monoclinic HfGeSiO$_{6}$ (#3)
functional: PET-OMat-S (machine-learned potential)
V/N: 18.4 Å3/atom

orthorhombic indium sesquitelluride (#44), ε_[001] = +3%, uniaxial
functional: GGA-PBE
V/N: 38.9 Å3/atom
expt.: unstrained In2Te3 (F-43m): volume = 35.18 Å³/atom (diffraction)

tetragonal CoNiAl$_{2}$ intermetallic (#123)
functional: MEAM (force field)
V/N: 11.8 Å3/atom

hexagonal ordered CoNiSi$_{0.5}$Ge$_{0.5}$ (#187)
functional: GGA-PBE
V/N: 11.3 Å3/atom

rhombohedral sodium metaniobate (#160), ε_[0001] = +0.8%, uniaxial
functional: MACE-MPA-0+D3(BJ) (machine-learned potential)
V/N: 12.9 Å3/atom
expt.: unstrained NaNbO3 (Pbcm): volume = 11.92 Å³/atom (diffraction)

face-centered cubic gold
functional: r2SCAN+rVV10
V/N: 17.4 Å3/atom
expt.: volume = 16.88 Å³/atom (293 K, diffraction)

orthorhombic W$_{2}$Ta$_{2}$CN$_{3}$ (#44), ε_[100] = +2.4%, uniaxial
functional: SevenNet-0 (machine-learned potential)
V/N: 10.9 Å3/atom

WMoO6 (Imma), at 4.5 GPa
functional: GGA-PBEsol
V/N: 13.6 Å3/atom